Simulation summary

MnP-type FeAs by PBEsol -> lattice constant a 5.382 Å, lattice constant b 3.219 Å, lattice constant c 5.960 Å, density 8.410 g/cm³, mean distance to the nearest neighbour 2.304 Å [observed: a = 5.44, b = 3.371, c = 6.026 Å (diffraction, on the paper's own axes), density 7.85 g/cm³ (orthorhombic)]